{"compound": "Pt2GeSi", "space_group": "Pmn2_1", "method": "DFT-LDA", "formation energy per atom [eV per atom]": -0.6}
{"compound": "ScGe2SbSe5", "space_group": "P3m1", "system": "sheet, 1 layer", "method": "r²SCAN", "CBM effective mass [m_e]": 0.29}
{"compound": "wurtzite aluminum phosphide", "system": "(11-20) face, 9.7 Å thick film", "method": "WC", "valence band maximum below the vacuum level [eV]": 5.8}
{"compound": "MgCdZnO3", "space_group": "P3m1", "system": "neutral Zn-on-Mg antisite (site 2 of 2), 36-atom cell", "method": "GGA-PBEsol", "average outward movement of the atoms coordinating the defect site [Å]": 0.006, "maximum change in position of a host atom [Å]": 0.031}
{"compound": "Ga3P2As", "space_group": "Cm", "method": "HSE", "computed largest gap near E_F [eV]": 1.997, "computed energy of the lowest unoccupied state relative to the highest occupied state [eV]": 1.997}
{"compound": "lithium aluminum disulfide", "space_group": "R3m", "system": "(11-20) face, 9.4 Å thick film", "method": "GGA-PBEsol", "valence band maximum below the vacuum level [eV]": 6.0}
{"compound": "Ge5Si9", "space_group": "P1", "system": "neutral germanium-site vacancy (V_Ge) (site 1 of 5), 28-atom simulation cell", "method": "GGA-PBEsol", "remark": "doubtful", "total spin magnetic moment of the cell [Bohr magnetons]": 0.443, "largest single-site spin moment (m_max) [Bohr magnetons]": 0.065}
{"compound": "SnSiGe2", "space_group": "R3m", "system": "(11-20) face, H-passivated thin film, t = 4.1 Å", "method": "GGA-PBEsol", "valence band maximum below the vacuum level [eV]": 4.9}
{"compound": "rutile TiO2", "space_group": "P42/mnm", "system": "(100) surface, 9.2 Å film", "method": "GGA-PBE", "valence band maximum below the vacuum level [eV]": 7.7, "measured": "TiO2 (P42/mnm): ionisation energy 7.57 eV (single crystal, (001) face, UPS work function plus XPS valence-band edge)"}
{"compound": "ZnCdTi2O6", "space_group": "R3", "method": "GGA-PBE", "remark": "doubtful: it includes the strain energy of another functional's geometry", "formation energy referenced to the R-3 phases of ZnTiO3 and CdTiO3 [meV/atom]": 9.335}
{"compound": "wurtzite InN", "space_group": "P63mc", "system": "(10-10) surface, 9.2 Å film", "method": "GGA-PBEsol", "valence band maximum below the vacuum level [eV]": 5.2}
{"compound": "Mg2SSe", "space_group": "R3m", "system": "neutral hydrogen interstitial (H_i), 32-atom simulation cell", "method": "r²SCAN", "remark": "doubtful", "largest single-site spin moment (m_max) [Bohr magnetons]": 0.567}